| Compound | Space group | Case | Method | Volume [Å³ per atom] | experiment |
|---|---|---|---|---|---|
| Cs₂NaInI₄ | P2/m, #10 | - | MACE-MPA-0 (machine-learned potential) | 49.2 | - |
| Zr₃CdC | Pm-3m, #221 | - | r2SCAN+rVV10 | 18.9 | - |
| SiSn | R-3m, #166 | - | DFT (PBEsol) | 26.6 | - |
| Hf₅Al₂ | C2/m, #12 | at 6 GPa | DFT (PBEsol) | 18.7 | - |
| IrPt₂Ni | Pmmm, #47 | - | DFT (PBEsol) | 13.7 | - |
| β-NiMn | - | - | PET-OMat-S (machine-learned potential) | 12.4 | volume = 13.23 Å³/atom (diffraction) |
| BaCu₂Al | R-3m, #166 | - | DFT (r2SCAN) | 23.0 | - |
| AuGeAs | P3m1, #156 | - | DFT (r2SCAN) | 19.2 | - |